Task: estimate the MS0 result for LaYSbAs in R3m.
Answer: mean atomic volume 29.5 Å³/atom

Q: What does HSEsol give for Ru$_{6}$Al$_{5}$Si in Cmmm?
A: The average DOS within approximately ±0.4 eV of the Fermi level is 0.525 states/eV per atom.

Q: What does HSE03 give for Pt$_{2}$Al$_{3}$ in P$\bar{3}$m1 (sheared by +1.5% between the [0001] and [1$\bar{1}$00] axes)?
A: The average DOS within approximately ±0.2 eV of the Fermi level is 0.157 states/eV per atom.

Q: What does LDA+U give for U$_{3}$ReO$_{12}$ in Im$\bar{3}$m ((110)-plane biaxial strain: +0.75%)?
A: The maximum local spin moment is 0.398 μB.

Q: What does r2SCAN0 give for CaWS$_{4}$ in P2/c?
A: The calculated band gap is 1.95 eV.

Task: estimate the DFT-HSE06 result for W2CoPt2Si4 in P3m1 (on the lattice of W2CoNi2Si4).
Answer: average DOS within approximately ±0.2 eV of the Fermi level 0.321 states/eV per atom

Q: What does r2SCAN-L give for VSCl in C2/m (-1.6% strain applied along the [010] axis) (remark: doubtful: the average over energy may be far from the value at the Fermi level itself, and can even change the other way)?
A: The average DOS within approximately ±0.2 eV of the Fermi level is 0.678 states/eV per atom.

Task: estimate the DFT-r2SCAN result for D022 VPt$_{3}$.
Answer: net magnetization 0.26 Bohr magnetons per atom
Experimentally, it has a saturation moment per atom of 0.025 μB (4.2 K, high-field magnetization to 150 kOe).

Task: estimate the r2SCAN+D3(BJ)-ATM result for H$_{8}$NC$_{3}$Cl in P2$_{1}$/c (+2.4% strain applied along the [010] axis).
Answer: direction-averaged hole mass m$_{h}$ (harmonic mean) 2.929 mₑ, strain-induced change in total energy 0.283 meV per atom and longitudinal stress in uniaxial tension (+) or compression (−) 0.314 GPa

Task: estimate the TM result for Li2SnTe3 in Imm2.
Answer: mean atomic volume 31.4 Å³/atom

Task: estimate the PBEsol+U+SOC result for Mg2GdAg in I4/mmm (at 4.5 GPa).
Answer: average DOS within approximately ±0.4 eV of the Fermi level 0.419 states/eV per atom, maximum local spin moment 7.011 μB and largest magnitude of the atomic orbital moment μ$_{L}$ 0.011 μB

Q: What does EAM (force field) give for AuCu$_{2}$Al in P4/mmm (remark: without LO-TO splitting)?
A: The maximum zone-center phonon frequency (no LO-TO splitting) is 269 cm-1.